DFT results

| crystal | space group | system | method | remark | result | experiment |
|---|---|---|---|---|---|---|
| Al2SSe2 | Imm2 | - | mBJ | - | calculated widest gap in the density of states around EF 3.232 eV; calculated energy of the lowest unoccupied state relative to the highest occupied state 3.232 eV | - |
| CrPO₄F | C2/c | N_O defect (site 1 of 2), 1 out of 16 | CAM-B3LYP | doubtful | calculated widest gap in the density of states around EF 4.838 eV | - |
| Ba₃Sc₂Bi₄ intermetallic | C2/m | - | r2SCAN0 | - | calculated widest gap in the density of states around EF 1.853 eV; calculated energy of the lowest unoccupied state relative to the highest occupied state 1.853 eV | - |
| epsilon-MoO₃ | - | Te_Mo defect, 1 out of 8 | r2SCAN | - | calculated widest gap in the density of states around EF 1.651 eV; calculated energy of the lowest unoccupied state relative to the highest occupied state 1.651 eV | undoped MoO3 (Pnma): band gap 2.9 eV |
| Zn4SSeTe2 | Pmm2 | neutral S vacancy, 32-atom cell | HSE06 | - | calculated widest gap in the density of states around EF 2.285 eV; calculated energy of the lowest unoccupied state relative to the highest occupied state 2.285 eV | - |
| cubic AlP | - | Br_P defect, 3.7% Br-doped | HSE06 | - | calculated widest gap in the density of states around EF 2.170 eV | undoped AlP (F-43m): band gap 2.43 eV |
| Al₆NP₄As | Pm | Sb_P defect (site 4 of 4), 1 out of 8 | DD-RSH-CAM | - | calculated widest gap in the density of states around EF 0.474 eV; calculated energy of the lowest unoccupied state relative to the highest occupied state 0.474 eV | - |
| kesterite-type Cu₂ZnSnSe₄ | - | - | HSE06 | - | calculated widest gap in the density of states around EF 0.785 eV; calculated energy of the lowest unoccupied state relative to the highest occupied state 0.785 eV | band gap 0.95 eV (tetragonal (kesterite or stannite), 300 K, spectroscopic ellipsometry) |
| ilmenite-type ZnSnO3 | R-3 | Ag substituting for Sn, 1 in 8 | r2SCAN0 | doubtful | calculated widest gap in the density of states around EF 1.379 eV | undoped ZnSnO3 (R-3): optical gap 3.7 eV (at an unstated temperature, by optical absorption) |
| La₂Zr₂O₇ pyrochlore | - | Ge_O defect (next to 4 La), 1 out of 28 | HSE06 | - | calculated widest gap in the density of states around EF 2.863 eV; calculated energy of the lowest unoccupied state relative to the highest occupied state 2.228 eV | - |
| CaH₂PbO₂Br₂ | Cm | N_O defect (3-fold site), 1 out of 8 | PBEsol | - | calculated widest gap in the density of states around EF 2.293 eV; calculated energy of the lowest unoccupied state relative to the highest occupied state 0.329 eV | - |
| ZrSn₄S₇Se₃ | P3m1 | I_Se defect (site 1 of 3), 1 out of 9 | r2SCAN+D3(BJ) | doubtful: the moment doesn't fit the electron count, so bands are partly filled on this k-mesh | calculated widest gap in the density of states around EF 0.452 eV; calculated energy of the lowest unoccupied state relative to the highest occupied state 0.000 eV | - |
| RuAl2 | Fddd | - | HSE06 | - | calculated widest gap in the density of states around EF 0.628 eV; calculated energy of the lowest unoccupied state relative to the highest occupied state 0.628 eV | band gap 0.3 eV (polycrystal, 95% dense, Arrhenius fit of resistivity above 500 K) |
| rubidium magnesium hydride (Rb₃MgH₅) | I4/mcm | Bi_Mg defect, 1 out of 4 | HSE06 | - | calculated widest gap in the density of states around EF 1.442 eV; calculated energy of the lowest unoccupied state relative to the highest occupied state 1.442 eV; net magnetic moment of the simulation cell (spin only) 1 Bohr magnetons; largest on-site spin moment 0.246 Bohr magnetons | - |
| In₂GaP₂As | Cm | - | RS-DDH | - | calculated widest gap in the density of states around EF 1.055 eV; calculated energy of the lowest unoccupied state relative to the highest occupied state 1.055 eV | - |
| barium mercury tin sulfide (BaHgSnS₄) | Ama2 | Nb_Sn defect, 1 out of 4 | PBE0 | doubtful: a hybrid seldom loses a moment, so this one has probably kept a false state from its start | calculated widest gap in the density of states around EF 1.926 eV; calculated energy of the lowest unoccupied state relative to the highest occupied state 0.000 eV; net magnetic moment of the simulation cell (spin only) 0.000 Bohr magnetons; largest on-site spin moment 0.000 Bohr magnetons | undoped BaHgSnS4 (Ama2): band gap 2.77 eV (powder) |